Computed values

- Rb2Ba2(O2)3 in I213: r2SCAN meta-GGA density 5.04 g/cm³, energy above competing phases 69 meV/atom, cohesive energy 3.90 eV/atom
- CsRb$_2$Au$_3$Bi$_2$ in R-3m, No. 166: HSE06 hybrid DFT calculated band gap 1.35 eV
- RbAu$_2$Se$_2$ in C2/m, No. 12: r2SCAN+rVV10 net moment 0.00 μB per atom
- YMnFeO$_4$ in C2/m, No. 12: r2SCAN meta-GGA energy of formation -2.55 eV per atom
- K2MgZnSb2 in P-4m2: rev-vdW-DF2 density 3.81 g/cm³, energy above competing phases 19 meV/atom
- MnO(OH) in Cm: r2SCAN+U largest atomic moment 3.31 μB, magnetisation 0.00 T, lead of parallel spins over the best other order -31 meV per magnetic atom
- Mg$_3$Ni$_4$O$_8$ in R-3m, No. 166: PBE+U net moment 0.00 μB per atom
- DyTaO4 in P2/c: r2SCAN meta-GGA electron mass in the lightest direction 1.26 mₑ, electron mass in the heaviest direction 2.60 mₑ, density-of-states mass of the electrons 3.01 mₑ, electrons' distance to the next band at their edge 0.54 eV, electrons' least distance to the next band, among the states near their edge 0.12 eV, distance from the electrons' edge to the other spin's 0.00 eV
- CaGeP2 in Pna21: r2SCAN+rVV10 calculated band gap 1.56 eV
- TlIn$_5$Se$_8$ in C2/m, No. 12: r2SCAN+rVV10 density 6.22 g/cm³, energy above competing phases 1 meV/atom, cohesive energy 3.33 eV/atom
- CaBe$_2$N$_2$ in Pnma, No. 62: r2SCAN meta-GGA density 3.16 g/cm³, energy above competing phases 157 meV/atom, cohesive energy 4.97 eV/atom
- LaZnPO in P4/nmm, No. 129: r2SCAN+rVV10 energy of formation -2.11 eV per atom
- NiAs-type MnO in P63/mmc: r2SCAN+U calculated least direct gap 2.22 eV
- ScHCl$_2$ in Immm, No. 71: HSE06 hybrid DFT calculated band gap 3.64 eV
- Cs2KZn3As3 in P-62m: r2SCAN+rVV10 volume 28.9 Å³ per atom
- RbPbCl3 in Pnma: HSE06 hybrid DFT calculated band gap 4.14 eV
- antiperovskite Sc$_3$SnC: r2SCAN meta-GGA calculated band gap 0.00 eV
- ordered Cs$_{0.5}$Li$_{0.5}$AsO$_3$ in P1, No. 1: r2SCAN meta-GGA energy of formation -1.66 eV per atom
- tetragonal barium iron arsenide in I4/mmm, No. 139: DFT (PBE) largest atomic moment 1.89 μB, magnetisation 0.00 T, size of the spin polarisation at Fermi level 0.0 %, lead of parallel spins over the best other order -66 meV per magnetic atom [experiment: ordered moment 0.87 μB (for Fe)]
- Zn$_3$In$_2$S$_6$ in P3m1, No. 156: r2SCAN+rVV10 volume 21.3 Å³ per atom [experiment: volume 22.29 Å³/atom (diffraction)]
- ZnMnO$_3$ in R3c, No. 161: DFT (PBE) largest atomic moment 2.32 μB, magnetisation 0.00 T, lead of parallel spins over the best other order -17 meV per magnetic atom
- YbBeSn in P6$_3$mc, No. 186: r2SCAN meta-GGA volume 20.6 Å³ per atom
- IrSi$_3$BAs$_4$ in P1, No. 1: DFT-LDA energy of formation -0.26 eV per atom
- Bi$_2$TeSe$_2$ in Pnma, No. 62: HSE06 hybrid DFT calculated band gap 1.26 eV [experiment: Bi2TeSe2 (alloy, R-3m): band gap 0.25 eV (ARPES at 10-80 K)]